{"formula": "Na2InBiI6", "sg": "R3", "xc": "PBEsol", "lowest optical phonon at the zone centre (negative if imaginary) [cm⁻¹]": 26.54, "mean electronic relative permittivity": 6.046, "long-wavelength refractive index (mean over directions)": 2.459}
{"formula": "titanium monosulphide", "sg": "P6₃/mmc", "case": "-1.6% (101̄0) biaxial strain", "xc": "MACE-MPA-0 (machine-learned potential)", "volume [Å³ per atom]": 14.6, "lab value": "unstrained TiS (P63/mmc): volume 15.18 Å³/atom (diffraction)"}
{"formula": "Ti₃S₂Se₄", "sg": "P3m1", "xc": "rVV10", "remark": "without LO-TO splitting", "highest zone-center phonon frequency [cm⁻¹]": 339}
{"formula": "LaTaSi", "sg": "P4/nmm", "case": "on the lattice of LaZrSi", "xc": "PBEsol", "resistivity times mean free path, ρλ (along c) [10⁻¹⁶ Ω m²]": 34.44}
{"formula": "AsSe₂", "sg": "P2₁", "xc": "r²SCAN+D3(BJ)", "highest zone-centre vibration of the computed cell [cm⁻¹]": 279.6}
{"formula": "Sn4CGe3", "sg": "P3m1", "xc": "HSE06", "density of states within about 0.2 eV of the Fermi level [states/eV per atom]": 0.095}
{"formula": "half-Heusler LiAlSn", "sg": "F-43m", "xc": "LDA", "remark": "without LO-TO splitting", "highest zone-center phonon frequency [cm⁻¹]": 287}
{"formula": "AgCuAl₂O₄", "sg": "P6̄m2", "xc": "MACE-MPA-0 (machine-learned potential)", "elastic constant C44 [GPa]": 35.14, "Poisson's ratio (Hill average)": 0.308}
{"formula": "aluminium antimonate", "sg": "P2₁/c", "xc": "r2SCAN", "volume [Å³ per atom]": 10.3}
{"formula": "Ba₃Hf₂O₇", "sg": "I4/mmm", "xc": "r²SCAN+D3(BJ)-ATM", "calculated smallest direct gap [eV]": 4.257}
{"formula": "magnesium metastannate", "sg": "P2₁/m", "case": "-1.5% (001) biaxial strain", "xc": "optB88-vdW", "volume [Å³ per atom]": 13.7}
{"formula": "SnGeSi₄", "sg": "P3m1", "case": "uniaxial strain ∥ [0001]: +1.6%, transverse dimensions constant", "xc": "PBEsol", "calculated band gap [eV]": 0.00}
{"formula": "NaCrTiS₄", "sg": "Cm", "xc": "PBEsol+DMFT", "largest lasting moment of a d shell in the paramagnet [μB]": 3.052, "largest instantaneous moment of a d shell [μB]": 3.283}
{"formula": "CuAl2", "sg": "Cmmm", "xc": "r2SCAN", "density [g/cm³]": 4.570, "mean distance to the nearest neighbour [Å]": 2.684, "lattice constant a [Å]": 3.877, "lattice constant b [Å]": 11.61, "lattice constant c [Å]": 3.793, "mean distance from the Cu site to its 12 nearest neighbours [Å]": 2.715, "lab value": "CuAl2 (θ, I4/mcm): density 4.36 g/cm³"}
{"formula": "CdMg₄S₄Se", "sg": "R3m", "xc": "PBEsol", "remark": "without LO-TO splitting", "highest zone-center phonon frequency [cm⁻¹]": 385}
{"formula": "ScZrCuZn", "sg": "P4mm", "xc": "PBEsol", "volume [Å³ per atom]": 17.2}
{"formula": "Cd₃Mn₃Se₄Te₂", "sg": "P3m1", "xc": "MACE-MPA-0 (machine-learned potential)", "remark": "not the ground state", "elastic constant C44 [GPa]": 11.83, "Poisson's ratio (Hill average)": 0.350, "longitudinal speed of sound in a polycrystal [km/s]": 3.441, "transverse speed of sound in a polycrystal [km/s]": 1.655, "elastic Debye temperature [K]": 177.5}
{"formula": "PbBiVO₅", "sg": "P1̄", "xc": "PBEsol", "lattice constant b [Å]": 7.133, "lattice constant c [Å]": 7.178, "density [g/cm³]": 7.219, "mean distance to the nearest neighbour [Å]": 1.906, "shortest distance from O to its first shell of neighbours [Å]": 1.679, "longest distance from O to its first shell of neighbours [Å]": 2.258, "lab value": "a = 5.609, b = 7.111, c = 7.298 Å (298 K, X-ray and neutron diffraction, on the paper's own axes)"}
{"formula": "CdIn5", "sg": "P4/mmm", "xc": "PBEsol", "remark": "without LO-TO splitting", "highest zone-center phonon frequency [cm⁻¹]": 116}
{"formula": "Cs₂YbCl₄", "sg": "I4/mmm", "case": "+1.5% (001) biaxial strain, out-of-plane dimension fixed", "xc": "LDA", "energy relative to the unstrained cell [meV/atom]": 2.853, "mean in-plane stress, positive in tension [GPa]": 0.913}
{"formula": "Cs4Na2Li2Te3Se", "sg": "Fmm2", "xc": "r2SCAN", "density [g/cm³]": 3.964, "mean distance to the nearest neighbour [Å]": 3.217, "lattice constant a [Å]": 10.28, "lattice constant b [Å]": 10.30, "lattice constant c [Å]": 16.67, "mean distance from Te to its 4 nearest neighbours [Å]": 3.051}
{"formula": "La₃AuGa₂", "sg": "P4/mmm", "case": "-2.25% (001) biaxial strain", "xc": "HSE06", "remark": "without LO-TO splitting", "highest zone-center phonon frequency [cm⁻¹]": 135}
{"formula": "Sr₈RuIr₃", "sg": "Pm3̄m", "xc": "HSE06", "transverse speed of sound in a polycrystal [km/s]": 1.552, "elastic Debye temperature [K]": 163.8}
{"formula": "MgCd₂Zn₃S₆", "sg": "Pmm2", "xc": "r2SCAN", "density [g/cm³]": 4.029, "mean distance to the nearest neighbour [Å]": 2.396, "lattice constant a [Å]": 3.936, "lattice constant b [Å]": 3.939, "lattice constant c [Å]": 16.95, "mean distance from the S site to its 4 nearest neighbours [Å]": 2.425}
{"formula": "NaMnSb", "sg": "P4/nmm", "xc": "LDA", "calculated band gap [eV]": 0.77}
{"formula": "Nb2MoRu", "sg": "Fm-3m", "xc": "PBEsol", "formation energy [eV per atom]": -0.24}
{"formula": "Pb₃ZnSeTe₃", "sg": "Pm", "xc": "HSE06", "calculated smallest direct gap [eV]": 1.481, "hole mass (harmonic mean over directions) [m_e]": 0.542}
{"formula": "CaSn₂Se₃", "sg": "Immm", "xc": "PET-OMat-S+D3(BJ) (machine-learned potential)", "bulk modulus [GPa]": 52}
{"formula": "AlInWO₆", "sg": "P312", "xc": "HSE12+SOC", "longitudinal speed of sound in a polycrystal [km/s]": 7.670, "transverse speed of sound in a polycrystal [km/s]": 4.353, "elastic Debye temperature [K]": 661.0}
{"formula": "ordered Mg₀.₅Cd₀.₅Se", "sg": "P4/mmm", "xc": "r2SCAN", "lattice constant a [Å]": 3.956, "lattice constant c [Å]": 5.602, "density [g/cm³]": 5.582, "mean distance to the nearest neighbour [Å]": 2.797}
{"formula": "Li3YAs2", "sg": "P-3m1", "xc": "MS2", "volume [Å³ per atom]": 17.2}
{"formula": "Mg₄OTe₃", "sg": "R3m", "xc": "r2SCAN", "mean electron effective mass [electron masses]": 0.27}